DFT results

Formula; Space group; Case; lab value; Functional; Remark; Result
chalcopyrite ZnSiP2; I-42d; +1.5% biaxial strain in the (001) plane; "ZnSiP2 (I-42d): electron mobility = 100 cm²/(V s) (n-type, 1e17-1e18 cm-3); unstrained ZnSiP2 (I-42d): hole mobility = 25 cm²/(V s) (295 K)"; PBEsol on HSE06 bands with spin–orbit coupling; -; "directionally averaged electron mobility at 300 K 559.9 cm²/(V s); directionally averaged electron mobility in the plane of the applied strain at T = 300 K 718.1 cm²/(V s); electron mobility perpendicular to the strained plane at 300 K 243.5 cm²/(V s); ⟨μh⟩ in the strained plane (300 K) 478.8 cm²/(V s)"
BaPdCuGa; R3m; -; -; AM05; -; average volume per atom 22.8 Å3/atom
ordered HgGe0.5Si0.5Bi2; I-4; -; -; r²SCAN+SOC; -; average volume per atom 34.9 Å3/atom
Nb3WSn2; Amm2; -; -; GGA-PBEsol; -; bulk modulus 178 GPa
ScRhIr2; P4/mmm; -; -; SevenNet-0 (machine-learned potential); -; softest optical mode frequency at q = 0 (negative if unstable) 71.34 cm^-1
ScSn3C3N; Pm; -; -; GGA-PBEsol; -; me* 0.20 m_e
Au4AgSn3; Pmm2; -; -; TM; doubtful: it includes the strain energy of another functional's geometry; formation energy -0.06 eV per atom
Mn3Co; P63/mmc; -; -; GGA-PBEsol; -; softest optical mode frequency at q = 0 (negative if unstable) 108.4 cm^-1
NbO (niobium monoxide); Pm-3m; -; -; LDA; without LO-TO splitting; top zone-centre optical mode 531 cm^-1
RhAsSe; P213; +0.75% biaxial strain in the (111) plane; -; r²SCAN; -; static k value 22.7
Sc2ZrN3; Immm; -1.5% [010] uniaxial strain; -; SevenNet-l3i5 (machine-learned potential); without LO-TO splitting; top zone-centre optical mode 529 cm^-1
fcc platinum; -; +3% [111] uniaxial strain; -; r²SCAN; -; "in-plane ρλ product 3.510 10⁻¹⁶ Ω m²; product of resistivity and electron mean free path along the c direction 4.222 10⁻¹⁶ Ω m²; energy relative to the unstrained structure 6.547 meV per atom; tension-positive uniaxial stress 5.047 GPa"
HfTiVN3; P3m1; -0.8% (0001) biaxial strain; -; r²SCAN; -; calculated E_gap 0.00 eV
B3 zinc oxide; -; +2.4% [001] uniaxial strain; -; HSE06; -; softest optical mode frequency at q = 0 (negative if unstable) 378.7 cm^-1
InAl7N5AsP2; Pm; +2% [010] uniaxial strain; -; r²SCAN+D3(BJ)+SOC; -; "energy relative to the unstrained structure 2.950 meV per atom; tension-positive uniaxial stress 3.486 GPa"
Y3Au2Ge; P4/mmm; -; -; GGA-PBEsol; -; product of resistivity and electron mean free path along the c direction 20.73 10⁻¹⁶ Ω m²
ordered In0.75Ga0.25P0.5Sb0.5; C2/m; -; -; GGA-PBEsol; -; calculated E_gap 0.00 eV
Na3H2At; I4/mmm; -2% (001) biaxial strain; -; MS-PBEl; -; "energy relative to the unstrained structure 3.445 meV per atom; average in-plane stress (σxx + σyy)/2 (tensile > 0) -1.387 GPa"
LaCd; Cmcm; -; -; r²SCAN; without LO-TO splitting; top zone-centre optical mode 137 cm^-1
MgMn4Sn; F-43m; -; -; GGA-PBEsol; -; softest optical mode frequency at q = 0 (negative if unstable) 87.93 cm^-1
Ba3Bi2O5Se; P4/mmm; -; -; SevenNet-0 (machine-learned potential); -; average volume per atom 21.7 Å3/atom
α-zinc pyrovanadate; -; +1% (001) biaxial strain; -; r²SCAN+D3(BJ)-ATM; -; "mean clamped-ion dielectric constant 4.106; n∞ (orientational average) 2.026"
HfPdZn2; P4/mmm; -; -; HISS; -; "N(E) within ~0.2 eV of EF 0.499 states/eV per atom; Fermi velocity averaged over the Fermi surface 6.038 10⁵ m/s"
ordered Hg0.25Cd0.75Se0.25Te0.75; R3m; -; -; N12; -; average volume per atom 33.3 Å3/atom